DFT results

crystal & space group & system & functional & remark & result & measured \\
\hline
Na2MnF6 & P-31m & spins alternating (0001) planes & r2SCAN+rVV10 & - & highest spin moment of any atom 2.570 Bohr magnetons; E − E_FM (FM-initialized reference) -0.38 meV per Mn atom & - \\
Y4Fe2TiO10 & No. 139 & - & PBE+U & - & highest spin moment of any atom 4.080 Bohr magnetons & - \\
RbMnBiCl6 & No. 149 & on the lattice of CsMnBiCl6 & DFT (PBEsol) & - & highest spin moment of any atom 4.416 Bohr magnetons; magnetocrystalline anisotropy energy (positive for an easy axis) 0.016 meV atom⁻¹; MCA energy density (+ easy axis, − easy plane) 0.076 MJ/m³; orbital magnetic moment μ_L of the most magnetic species 0.004 Bohr magnetons & - \\
La2Mn2O5 & No. 55 & +1.5% shear strain between [001] and [010] & DFT (PBEsol) & - & highest spin moment of any atom 2.936 Bohr magnetons; E_strained − E_unstrained 0.481 meV atom⁻¹; τ_shear 0.850 GPa & - \\
ScMnCl5 & C2/c & spins 90° spiral & HSEsol & - & highest spin moment of any atom 4.275 Bohr magnetons; E − E(FM start) -0.869 meV per Mn atom & - \\
CrPd5Te & No. 123 & - & hybrid DFT (HSE06) & - & highest spin moment of any atom 3.817 Bohr magnetons & - \\
RuAgF6 & No. 148 & -1.2% uniaxial strain along [0001] & SCAN & doubtful: the run may have ended in a false, metastable or unconverged electronic or spin state & highest spin moment of any atom 0.371 Bohr magnetons & - \\
PbMn2F6 & No. 162 & spins ferromagnetic & optB88-vdW & - & highest spin moment of any atom 4.610 Bohr magnetons & - \\
Ni2GeO4 & No. 227 & +1.5% uniaxial strain along [110] & hybrid DFT (HSE06) & - & highest spin moment of any atom 1.714 Bohr magnetons; E_strained − E_unstrained 1.696 meV atom⁻¹; uniaxial stress (tension positive) 3.653 GPa & unstrained Ni2GeO4 (cubic, Fd-3m): ordered moment 2.2 μB (for Ni, 4.2 K) \\
Pb4MnSe2Te3 & No. 107 & -2.4% biaxial strain in the (001) plane & WC & not the ground state & highest spin moment of any atom 4.567 Bohr magnetons & - \\
wurtz-stannite Cu2MnSiSe4 & - & - & DFT (r2SCAN) & - & highest spin moment of any atom 4.316 Bohr magnetons & - \\
C6H8Cl6Cu2N4 & No. 2 & -2.4% biaxial strain in the (001) plane, other dimensions held & SOGGA11 & not the ground state & highest spin moment of any atom 0.536 Bohr magnetons & - \\
beta-CrPO4 & No. 63 & spins alternating (010) planes & DFT (PBEsol) & - & highest spin moment of any atom 2.788 Bohr magnetons; energy difference ΔE relative to the ferromagnetically initialised solution -6.91 meV per Cr atom & CrPO4 (Cmcm): ordered moment 2.55 μB (for Cr, 5 K, powder neutron diffraction) \\
Cm3CdO4 & R-3m & - & LDA (VWN) & - & highest spin moment of any atom 6.508 Bohr magnetons & - \\
KRbNaHoF6 & No. 131 & - & DFT (r2SCAN) & - & highest spin moment of any atom 3.885 Bohr magnetons & - \\
TiNb3SSe7 & No. 6 & - & HSE12s & - & highest spin moment of any atom 0.735 Bohr magnetons & - \\
NiWO4 & P2/c & at 2 GPa & hybrid DFT (HSE06) & - & highest spin moment of any atom 1.724 Bohr magnetons & NiWO4 (P2/c) at ambient pressure: ordered moment 2.25 μB (single crystal, for Ni, single-crystal neutron diffraction) \\
Pr2Zr2O5S2 & No. 139 & at 10 GPa & hybrid DFT (HSE06) & - & highest spin moment of any atom 1.899 Bohr magnetons & - \\
BaFeSeO6 & C2 & spins up-up-down-down & DFT (r2SCAN) & - & highest spin moment of any atom 1.765 Bohr magnetons; total energy with respect to the ferromagnetically initialised state 7.772 meV per Fe atom & - \\
MnSeO4 & No. 63 & -2.25% biaxial strain in the (001) plane & DFT (r2SCAN) & - & highest spin moment of any atom 4.557 Bohr magnetons; E_strained − E_unstrained 5.718 meV atom⁻¹; mean in-plane normal stress in the tension-positive convention -2.895 GPa & unstrained MnSeO4 (α, NiSO4 type, Cmcm): ordered moment 4.76 μB (for Mn, 5 K, neutron diffraction) \\
Cs2KMn2F7 & No. 139 & - & DFT (r2SCAN) & - & highest spin moment of any atom 4.600 Bohr magnetons & - \\
MoGaF6 & No. 225 & - & DFT (PBEsol) & - & highest spin moment of any atom 2.546 Bohr magnetons & - \\
VGaF3 & No. 221 & +2% biaxial strain in the (001) plane & MS1 & - & highest spin moment of any atom 2.670 Bohr magnetons & - \\
YCuF6 & No. 166 & - & MS-PBEl & - & highest spin moment of any atom 0.000 Bohr magnetons & - \\
LiMgFeO3 & No. 44 & -0.75% uniaxial strain along [001] & DFT (r2SCAN) & - & highest spin moment of any atom 4.037 Bohr magnetons; E_strained − E_unstrained 0.391 meV atom⁻¹; uniaxial stress (tension positive) -1.719 GPa & - \\
RbAmO2F2 & R-3m & +0.75% biaxial strain in the (11-20) plane & hybrid DFT (HSE06) & - & highest spin moment of any atom 3.517 Bohr magnetons & - \\
CoPtBr6 & No. 12 & spins ferromagnetic & DFT (r2SCAN) & - & highest spin moment of any atom 2.569 Bohr magnetons & - \\
FeTaNbO6 & No. 8 & spins parallel & PBEsol+U & - & highest spin moment of any atom 3.340 Bohr magnetons & - \\
K2AgMnBr6 & No. 12 & spins alternating (001) planes & DFT (PBEsol) & - & highest spin moment of any atom 3.768 Bohr magnetons; E − E_FM (FM-initialized reference) 50.99 meV per Mn atom & - \\
Sr2RuAlO6 & No. 225 & +2% biaxial strain in the (001) plane, other dimensions held & BEEF-vdW & not the ground state & highest spin moment of any atom 1.878 Bohr magnetons; E_strained − E_unstrained 9.540 meV atom⁻¹; mean in-plane normal stress in the tension-positive convention 6.542 GPa & - \\
Ag4Fe2Sn2Se7S & Pm & at 4 GPa & r2SCAN+rVV10 & - & highest spin moment of any atom 3.316 Bohr magnetons & - \\
NpBr3 & No. 176 & - & DFT (r2SCAN) & - & highest spin moment of any atom 3.842 Bohr magnetons & - \\